orthorhombic Nb₅Ta₃N₈ (space group Imm2, orthorhombic) by DFT-PBE → D(E) averaged from about 0.4 eV below to about 0.4 eV above E_F 0.193 states/eV per atom
orthorhombic TaScO₄ (space group Cmc2₁, orthorhombic) by SevenNet-0 (machine-learned potential) → lowest zone-centre optic mode frequency (negative when imaginary) 69.37 cm^-1
tetragonal Hg₂ZnCdTe₄ (space group P4̄2m, tetragonal), +1% uniaxial strain along [001] by Stillinger-Weber (force field) (remark: without LO-TO splitting) → highest Γ-point phonon frequency 248 cm^-1
orthorhombic CrSrSbO₄ (space group Pnma, orthorhombic) by PBE+U → net magnetization 0.43 μ_B/atom
cubic ReMgSr₂O₆ (space group Fm3̄m, cubic) by DFT-PBE → D(E) averaged from about 0.2 eV below to about 0.2 eV above E_F 0.368 states/eV per atom, spin polarization P close to the Fermi level 75.78 %, max. atomic spin moment m_s 0.734 μ_B
MoCrC2 (space group P63/mmc), -0.5% biaxial strain in the (0001) plane by DFT-PBEsol → cell length a 2.782 angstrom, cell parameter along the c axis 10.90 angstrom, ρ_calc 7.819 g/cm3, mean NN distance 2.070 angstrom, smallest first-neighbour distance of carbon 2.033 angstrom, longest C–X distance (X = first-shell neighbor) 2.183 angstrom
monoclinic VTi₃O₈ (space group Cm, monoclinic) by PET-OMat-S (machine-learned potential) → VRH shear modulus G 56.89 GPa, polycrystalline Young's modulus (Hill) 153.1 GPa
tetragonal Sn₂MgO₃ (space group P4/nmm, tetragonal) by DFT (LDA) → E_form -1.87 eV per atom
trigonal Sn₃Se₂Te (space group P3̄m1, trigonal) by SevenNet-0 (machine-learned potential) → bulk modulus 40 GPa
FePd (space group P63/mmc), +2% biaxial strain in the (0001) plane by DFT-PBEsol → D(E) averaged from about 0.2 eV below to about 0.2 eV above E_F 0.832 states/eV per atom, average electron speed at the Fermi level 3.481 10⁵ m/s, spin polarization P close to the Fermi level -64.65 %, max. atomic spin moment m_s 2.891 μ_B, average in-plane stress (tensile positive) 6.695 GPa; vs expt.: unstrained FePd (CuAuI type, P4/mmm): ordered moment = 2.85 μB (for Fe)
tetragonal ZrHfO₄ (space group I4₁/a, tetragonal) by BLYP → volume per atom 11.9 Å3/atom
hexagonal ReSTe (space group P6₃mc, hexagonal) by MACE-MPA-0 (machine-learned potential) (remark: doubtful: it includes the strain energy of another functional's geometry) → E_form 0.02 eV per atom
CdZn3S3Se (space group R3m) by SevenNet-0 (machine-learned potential) → E_form -0.73 eV per atom
monoclinic Nb₄Ta₃N₇ (space group C2/m, monoclinic) by MACE-MPA-0 (machine-learned potential) → volume per atom 11.1 Å3/atom
orthorhombic Zn₃Pt₃As₂ (space group Pmm2, orthorhombic) by DFT-PBE → theoretical band gap 0.00 eV
rhombohedral Bi₂Se₃ (space group R3̄m, rhombohedral), -1% biaxial strain in the (0001) plane by PBE+D3(BJ) → volume per atom 27.9 Å3/atom; vs expt.: unstrained Bi2Se3 (R-3m): volume = 28.38 Å³/atom (diffraction)